1. MgPo (space group P63/mmc, hexagonal): r²SCAN+rVV10 shear modulus 24 GPa, Young's modulus 62 GPa
2. La3AlTe6 (space group Cmc21), temperature: 300: Boltzmann equation in PET-MAD, on a structure that the potential relaxed and DFT didn't share of the lattice thermal conductivity that is tunnelling between modes at 300 K by the Boltzmann equation in a learned potential 7.29 %, share of the heat-carrying phonons' scattering that is by four-phonon collisions at 300 K by the Boltzmann equation in a learned potential 5.7 %, free path beyond which half of the heat is carried at 300 K by the Boltzmann equation in a learned potential 44.8 nm, lattice thermal conductivity along a at 300 K by the Boltzmann equation in a learned potential 1.49 W/(m K), lattice thermal conductivity along b at 300 K by the Boltzmann equation in a learned potential 1.27 W/(m K), lattice thermal conductivity along c at 300 K by the Boltzmann equation in a learned potential 1.65 W/(m K)
3. BaNb2O6 (space group Pbcn, orthorhombic): r²SCAN calculated band gap 4.0 eV [experimental value: BaNb2O6 (C2221): band gap 3.84 eV (powder, diffuse reflectance)]
4. KCu2Te2 (space group I4/mmm, tetragonal): r²SCAN formation energy -0.5 eV per atom
5. BeGeN2 (space group Pna21, orthorhombic): r²SCAN electronic permittivity by r2SCAN 4.92
6. Zn7O6S (space group P21, monoclinic): r²SCAN net magnetic moment 0.0 μB per atom
7. Hf2Co2SnBi (space group P-4m2, tetragonal): r²SCAN volume 19 Å³ per atom
8. Mg2In4Se3S5 (space group R3m): r²SCAN electronic permittivity by r2SCAN 6.05
9. ScMoO2 (space group C2/c, monoclinic): r²SCAN+U volume 14 Å³ per atom
10. LiMgGa10O16 (space group C2221, orthorhombic): r²SCAN lowest plasma frequency of any direction 2.57 eV, highest plasma frequency of any direction 2.73 eV, plasma frequency along a 2.57 eV, plasma frequency along b 2.59 eV, plasma frequency along c 2.73 eV, root-mean-square Fermi velocity 8.04 10⁵ m/s
11. hexagonal La2O2S (space group P-3m1, trigonal): r²SCAN+rVV10 bulk modulus 108 GPa
12. SrGe5(P2Se6)3 (space group Pc, monoclinic): HSE calculated band gap with spin-orbit coupling 2.24 eV
13. Pt4Te3Se (space group R3m, rhombohedral), spin-orbit: if heavy: the Boltzmann equation for a metal (on r²SCAN's electron-phonon coupling, with PBEsol's spin-orbit correction) phonon-limited resistivity at 300 K in r2SCAN, with any correction for spin-orbit coupling 19.24 μΩ cm, phonon-limited resistivity at 300 K along the best direction 14.95 μΩ cm, ratio of the highest to the lowest resistivity by direction 3.01, mean free path of electrons at 300 K in r2SCAN, with any correction for spin-orbit coupling 7.3 nm, Drude lifetime of the electrons at 300 K in r2SCAN, with any correction for spin-orbit coupling 10.1 fs, resistivity at 300 K of a square wire 8 nm wide in r2SCAN, with any correction for spin-orbit coupling 26.8 μΩ cm
14. Ga4SnTe9 (space group P4, tetragonal): HSE calculated band gap 1.3 eV
15. Ac2HPO2 (space group Imm2): r²SCAN+D4 shear modulus 28 GPa, Young's modulus 74 GPa
16. RuAsP (space group Pmn21, orthorhombic), temperature: 300, mass of: As, mass: 31.0: Boltzmann equation in r²SCAN, with As's mass set to 31 share of the lattice thermal conductivity that is tunnelling between modes at 300 K by the Boltzmann equation in r2SCAN, with one element's mass changed 0.00 %, share of the heat-carrying phonons' scattering that is by four-phonon collisions at 300 K by the Boltzmann equation in r2SCAN, with one element's mass changed 2.0 %, free path beyond which half of the heat is carried at 300 K by the Boltzmann equation in r2SCAN, with one element's mass changed 88.9 nm, lattice thermal conductivity along a at 300 K by the Boltzmann equation in r2SCAN, with one element's mass changed 37.84 W/(m K), lattice thermal conductivity along b at 300 K by the Boltzmann equation in r2SCAN, with one element's mass changed 32.59 W/(m K), lattice thermal conductivity along c at 300 K by the Boltzmann equation in r2SCAN, with one element's mass changed 36.06 W/(m K)
17. (NF3)(CF4) (space group P21/m, monoclinic): HSE calculated band gap 9.2 eV
18. Cu3TaTe3Se (space group R3m, rhombohedral): r²SCAN density 6.76 g/cm³, energy above competing phases 2 meV/atom, cohesive energy 4.01 eV/atom
19. BaHfTe3 (space group Pnma, orthorhombic): r²SCAN+rVV10 volume 34 Å³ per atom
20. stannite-type CuZn2GaSe4: r²SCAN+rVV10 bulk modulus 70 GPa
21. rhombohedral NiF3 (space group R-3c, rhombohedral): r²SCAN density 4.51 g/cm³, energy above competing phases 10 meV/atom, cohesive energy 3.76 eV/atom, states at Fermi level 0.15 per eV per atom
22. Hf2TcB2 (space group P4/mbm, tetragonal), (301) surface: r²SCAN work function 3.8 eV
23. SnP2O7 (space group P21/c, monoclinic): HSE net magnetic moment 0.0 μB per atom
24. MgOsB2 (space group Pnma, orthorhombic): r²SCAN net magnetic moment 0.0 μB per atom